First-principles data

According to DFT (PBEsol), B1 lanthanum monotelluride has a unit cell dimension a of 6.391 Å, a ρ_calc of 6.781 g/cm³, an average nearest-neighbor distance of 3.195 Å, a minimum first-shell coordination distance d_min of La of 3.195 Å and a longest La–neighbour distance in the first coordination sphere of 3.195 Å. In the lab, it shows a = 6.429 Å (diffraction) and a density of 6.68 g/cm³ (cubic, theoretical density). At the PBEsol on HSE06 bands + SOC level, cubic cesium auride (Pm-3m) (biaxially strained by +2.4% in the (110) plane) shows a one-third of the trace of the electron mobility tensor at 300 K of 140.7 cm² V⁻¹ s⁻¹, an electron mobility μn (avg. in strained plane, T = 300 K) of 141.0 cm² V⁻¹ s⁻¹, a mobility of electrons along the normal to the strained plane at T = 300 K of 140.1 cm² V⁻¹ s⁻¹, a μh (300 K, directional average) of 287.6 cm² V⁻¹ s⁻¹, a ⟨μh⟩ in the strained plane (300 K) of 279.5 cm² V⁻¹ s⁻¹ and a component of the hole mobility tensor normal to the strained plane at 300 K of 303.8 cm² V⁻¹ s⁻¹. At the RPBE level, epsilon-titanium hydride (I4/mmm) shows an electronic DOS in a window of about ±0.2 eV centered on the Fermi energy of 0.440 states/eV per atom, an average electron speed at the Fermi level of 2.241 10⁵ m/s, an isotropically averaged Drude plasma energy of 2.981 eV, an intraband plasma frequency ωp (E ∥ ab) of 2.933 eV, a Drude plasma energy ħω_p along the c axis of 3.076 eV and a directionally averaged resistivity–mean free path product of 15.38 10⁻¹⁶ Ω m². At the PET-OMAD-S (machine-learned potential) level, PtCuAl2 (P-6m2) shows a single-crystal elastic constant C44 of 68.48 GPa, an isotropic Poisson ratio (VRH) of 0.332, a longitudinal sound velocity vl (polycrystalline) of 4.530 km s⁻¹, a polycrystalline transverse sound velocity of 2.274 km s⁻¹ and a Debye temperature derived from elastic moduli of 313.8 K. At the WC level, rhombohedral germanium telluride shows a calculated band gap of 0.40 eV. As measured, it has an optical gap of 0.8 eV (crystalline, approximate absorption edge, probably Burstein-shifted above the true gap). At the HSE06@PBE level, GaAlN2 (P3m1) shows a calculated lowest direct band-gap energy E_dir of 4.213 eV. At the PBEsol on HSE06 bands + SOC level, 3C-SiC (F-43m) shows a one-third of the trace of the electron mobility tensor at 300 K of 2033 cm² V⁻¹ s⁻¹ and a μh (300 K, directional average) of 167.6 cm² V⁻¹ s⁻¹. Experiment gives it an electron mobility of 1000 cm²/(V s) (3C, 300 K, Hall mobility) and a hole mobility of 50 cm²/(V s) (β (cubic)). According to mBJ, antifluorite Na2Se (Fm-3m) (at 2 GPa) has an electron band mass of 0.37 mₑ. At the GFN1-xTB (tight binding) level, B2NP (Amm2) (remark: doubtful) shows a hole conductivity effective mass (directional harmonic mean) of 0.399 mₑ. According to DFT (PBE), RuIrAgMo (P3m1) has an electronic DOS in a window of about ±0.2 eV centered on the Fermi energy of 0.800 states/eV per atom and an average electron speed at the Fermi level of 4.535 10⁵ m/s. At the DFT (PBEsol) level, tetragonal InN₃Sc₂ (I4/mmm) (biaxially strained by +1.5% in the (001) plane) shows a lowest zone-centre optic mode frequency (negative when imaginary) of 127.9 cm-1, a mean phonon thermal conductivity κph at a temperature of 300 K of 12.71 W/(m K), a lattice thermal conductivity κ⊥ (normal to c) at 300 K of 14.00 W/(m K) and a mean κ_lat of the monoisotopic crystal at T = 300 K of 12.72 W/(m K). At the HSE03 level, MgZnSe2 (P3m1) shows a calculated band gap of 2.59 eV. At the PET-OMat-S (machine-learned potential) level, O3-NaRhO2 (R-3m) shows an atomic volume of 11.1 Å³ per atom. Measurements on NaRhO2 (R-3m) find a volume of 10.75 Å³/atom (diffraction). At the MACE-MPA-0 (machine-learned potential) level, InGaP2 (P4/mmm) shows an E_f of 0.02 eV/atom. At the HSE06@PBE level, cubic KTO (at 10 gigapascals) shows a calculated band gap of 4.01 eV. Measurements on KTaO3 (perovskite, Pm-3m) at ambient pressure find a band gap of 3.5 eV (approximate). At the r2SCAN meta-GGA level, zinc blende beryllium selenide (F-43m) (under uniaxial strain of +1.5% in the [111] direction) shows a strain energy of 1.869 meV/atom and a uniaxial tensile stress (negative in compression) of 2.379 GPa.